SrCa(O2)2 (C2/m) by HSE → calculated band gap Eg 5.1 eV
trigonal FeMg₂O₃ (P3̄m1, No. 164) by HSE → calculated band gap Eg 2.7 eV
c-Si by GW (G0W0 from r2SCAN) → calculated band gap Eg 1.3 eV [experimental value: band gap 1.12 eV (diamond structure)]
cubic K₂O₃Sn₂ by HSE → calculated band gap Eg 1.8 eV
orthorhombic CO₃Ra (Pmmn, No. 59) by HSE → calculated band gap Eg 6.6 eV
rhombohedral O₂₈ReS₄Sb₅ (R3, No. 146) by HSE → calculated band gap Eg 2.9 eV
Li7Ti4O12 (P2/m) by r2SCAN+U → calculated band gap Eg 0.0 eV
1T-SnSe2 (P-3m1) by HSE → calculated band gap Eg 1.3 eV [experimental value: band gap 1.0 eV (1T layered hexagonal (trigonal), optical absorption)]
CaY2O4 (Fd-3m) by r²SCAN → calculated band gap Eg 4.8 eV
tetragonal CdMn₂Te₄Zn (I4̄2m, No. 121) by HSE → calculated band gap Eg 2.5 eV
rhombohedral Cs₄H₆S₃Se₃Sn (R3c, No. 161) by HSE → calculated band gap Eg 4.1 eV
tetragonal H₄Hf₅S₂ (I4/mmm, No. 139) by r²SCAN → calculated band gap Eg 0.0 eV
triclinic BaF₆Mo (P1̄, No. 2) by r²SCAN → calculated band gap Eg 0.6 eV
triclinic GdHHf₇O₁₅ (P1, No. 1) by HSE → calculated band gap Eg 5.7 eV
trigonal BiO₆SbSr (P312, No. 149) by an optimally tuned hybrid with spin-orbit coupling → calculated band gap Eg 4.1 eV
trigonal GaS₃Sc (P31c, No. 159) by HSE → calculated band gap Eg 2.3 eV